SevenNet-l3i5 (machine-learned potential) gives IrCo₂NiGe₂ (#115) a G_Hill of 28.70 GPa, a VRH-averaged elastic modulus E of 81.57 GPa, an elastic constant C11 of 193.8 GPa, an elastic constant C12 of 154.5 GPa, an elastic constant C13 of 141.5 GPa and an elastic constant C33 of 311.2 GPa. GGA-PBEsol gives NaIn3 (Pm-3m) a G_Hill of 14.51 GPa, a VRH-averaged elastic modulus E of 38.39 GPa, an elastic constant C11 of 52.51 GPa, an elastic constant C12 of 27.86 GPa, an elastic constant C44 of 16.19 GPa and a Hill-averaged Poisson ratio of 0.323. rev-vdW-DF2 predicts that WO₂ (tungsten dioxide) (#194) has a G_Hill of 68.83 GPa, a VRH-averaged elastic modulus E of 175.5 GPa, an elastic constant C11 of 544.0 GPa, an elastic constant C12 of 178.5 GPa and an elastic constant C13 of 18.19 GPa. GGA-PBEsol predicts that cubic GeTe (Fm-3m) has a G_Hill of 47.03 GPa, a VRH-averaged elastic modulus E of 110.8 GPa, an elastic constant C11 of 178.4 GPa, an elastic constant C12 of -3.12 GPa and an elastic constant C44 of 29.29 GPa. Experiment gives GeTe (R3m) a shear modulus of 20 GPa (resonant ultrasound spectroscopy at room temperature). Experiment gives GeTe (rhombohedral, R3m) a Young's modulus of 58.5 GPa (ceramic, 300 K, derived from ultrasonic sound velocities). PET-OMat-S (machine-learned potential) gives TiRu2IrO8 (Cmm2) a G_Hill of 98.41 GPa and a VRH-averaged elastic modulus E of 259.6 GPa. PET-OMat-S (machine-learned potential) predicts that PtCoB₂ (#11) has a G_Hill of 60.41 GPa, a VRH-averaged elastic modulus E of 167.7 GPa, a Hill-averaged Poisson ratio of 0.388, a speed of sound (longitudinal, polycrystalline) of 5.211 km s⁻¹, a transverse wave speed c_T in a polycrystalline solid of 2.228 km s⁻¹ and a Debye temperature from elastic constants of 355.2 K. MACE-MPA-0 (machine-learned potential) gives Ni₂CoPtAl₄ (#123) a G_Hill of 67.23 GPa, a VRH-averaged elastic modulus E of 179.8 GPa, an elastic constant C11 of 246.2 GPa, an elastic constant C12 of 144.7 GPa, an elastic constant C13 of 165.3 GPa and an elastic constant C33 of 213.7 GPa. rigid-ion Morse (force field) gives MgZr₂O₅ (#63) a G_Hill of 68.70 GPa and a VRH-averaged elastic modulus E of 180.5 GPa. PET-OMat-S (machine-learned potential) gives MnPtNi₆ (#225) a G_Hill of 90.80 GPa, a VRH-averaged elastic modulus E of 236.4 GPa, an elastic constant C11 of 269.9 GPa, an elastic constant C12 of 162.9 GPa, an elastic constant C44 of 129.4 GPa and a Hill-averaged Poisson ratio of 0.302. PET-OMat-S (machine-learned potential) gives Cs₂MoCl₃Br₃ (#160) a G_Hill of 4.01 GPa, a VRH-averaged elastic modulus E of 10.41 GPa, an elastic constant C11 of 14.98 GPa, an elastic constant C12 of 5.94 GPa, an elastic constant C13 of 5.05 GPa and an elastic constant C33 of 15.41 GPa. SevenNet-0 (machine-learned potential) gives Mo5RuAl2 (P-4m2) a G_Hill of 75.85 GPa, a VRH-averaged elastic modulus E of 205.9 GPa, an elastic constant C11 of 383.9 GPa, an elastic constant C12 of 178.0 GPa, an elastic constant C13 of 161.3 GPa and an elastic constant C33 of 398.3 GPa. PET-OMat-S (machine-learned potential) predicts that Al₅As₂Sb₃ (#160) has a G_Hill of 31.14 GPa, a VRH-averaged elastic modulus E of 78.55 GPa, an elastic constant C11 of 99.98 GPa, an elastic constant C12 of 33.62 GPa, an elastic constant C13 of 28.74 GPa and an elastic constant C33 of 111.6 GPa.